Calculated properties

According to hybrid DFT (HSE06), a (100) film of HfO2 (about 9 Å thick, with Ti for the outermost Hf) has an ionization potential (IP) of 6.7 eV.
According to DFT (PBEsol), a trigonal Sn2GeSeTe2(11-20) slab (P3m1, no. 156) (8.5 Å slab) has an ionization potential (IP) of 4.6 eV.
At the HSE03 level, the neutral Te_Ga defect (site 3 of 3) in a sheet of gallium(II) telluride (GaTe) (36-atom supercell) (remark: doubtful) shows an ionization potential (IP) of 5.1 eV.
At the DFT-LDA level, a 2D sheet of rhombohedral GeBi2Te4 (R-3m, no. 166) (2L) shows an ionization potential (IP) of 4.9 eV.
At the DFT (r2SCAN) level, a (0001)-cut slab of silicon dioxide (SiO2) (about 7 Å thick, with selenium in place of the outermost oxygen) shows an ionization potential (IP) of 6.7 eV.
According to DFT (r2SCAN), a rhombohedral InAlO3(11-20) slab (R3m, no. 160) (11.4 Å slab) has an ionization potential (IP) of 6.6 eV.
At the rev-vdW-DF2 level, a 2D sheet of α-germanium monoselenide (2L) shows an ionization potential (IP) of 4.8 eV. In the lab, GeSe (orthorhombic (GeS-type, Pnma)) shows an ionisation energy of 5.47 eV (photoemission).
According to DFT (r2SCAN), a 2D sheet of monoclinic hafnium trisulfide (HfS3) (P2_1/m, no. 11) (1 layer thick) has an ionization potential (IP) of 6.2 eV.
At the hybrid DFT (HSE06) level, the (11-20) facet of rhombohedral cesium monoxide (Cs2O) (R-3m, no. 166) (8.5 Å slab) shows an ionization potential (IP) of 2.6 eV.
According to DFT (PBE), a tetragonal Sc2AlN3(110) slab (I4/mmm, no. 139) (11.0 Å slab) has an ionization potential (IP) of 3.6 eV.
According to DFT (PBE), the (11-20) surface of GaAl3O6 (R-3) (9.7 Å film) has an ionization potential (IP) of 7.4 eV.
According to DFT-LDA, an orthorhombic ScGaN2(010) slab (Pmmn, no. 59) (6.7 Å slab) has an ionization potential (IP) of 4.6 eV.
According to DFT-LDA, a 2D sheet of monoclinic TaWS4 (Cm, no. 8) (1 layer thick) has an ionization potential (IP) of 6.0 eV.
According to PBE+D3(BJ), a 2D sheet of monoclinic W2S3Se (Pm, no. 6) (1 layer thick) (remark: doubtful) has an ionization potential (IP) of 5.3 eV.
According to DFT (PBE), an orthorhombic AgLiS(100) slab (Cmcm, no. 63) (4.5 Å slab) has an ionization potential (IP) of 5.4 eV.
At the WC level, a scheelite strontium tungstate(001) slab (5.9 Å slab) shows an ionization potential (IP) of 6.7 eV.
According to vdW-DF-cx, a tetragonal AuPS4(100) slab (I-4, no. 82) (13.1 Å slab) has an ionization potential (IP) of 5.9 eV.
According to DFT (PBEsol), a monoclinic ZrTiN2O(010) slab (Cc, no. 9) (5.4 Å slab) has an ionization potential (IP) of 5.9 eV.
According to HSE06@PBE, a sheet of GaSe (P-6m2) (3 layers) has an ionization potential (IP) of 5.7 eV. Measurements on GaSe (P-6m2) find an ionisation energy of 5.4 eV (ultraviolet photoemission in ultrahigh vacuum).
At the DFT (PBE) level, a tetragonal In5AsSb4(100) slab (I-4m2, no. 119) (9.3 Å slab) shows an ionization potential (IP) of 4.6 eV.
At the HSE03 level, a 2D sheet of rhombohedral ScSbSeTe2 (R3m, no. 160) (1 layer thick) (remark: doubtful) shows an ionization potential (IP) of 5.3 eV.
At the DFT-LDA level, the (0001) surface of SnGe (P-6m2) (7.2 Å film, hydrogen-capped) shows an ionization potential (IP) of 4.3 eV.
At the WC level, a trigonal Zn2SeTe(11-20) slab (P3m1, no. 156) (8.2 Å slab) shows an ionization potential (IP) of 5.5 eV.
According to SCAN, an orthorhombic B3SbAs2(010) slab (Imm2, no. 44) (10.5 Å slab) has an ionization potential (IP) of 4.9 eV.